Computed values

| crystal | space group | functional | volume [Å³ per atom] | observed |
|---|---|---|---|---|
| rhombohedral gallium trifluoride | - | PET-MAD-S 1.6 (machine-learned potential) | 11 | volume = 11.77 Å³/atom (293 K, diffraction) |
| Nb2WMo2 | I4/mmm, #139 | MACE-MPA-0 (machine-learned potential) | 17 | - |
| rock-salt hafnium monocarbide | Fm-3m, #225 | CHGNet 0.3.0 (machine-learned potential) | 13 | - |
| Sn3GeSi8 | C2, #5 | PET-OMAD-S (machine-learned potential) | 23 | - |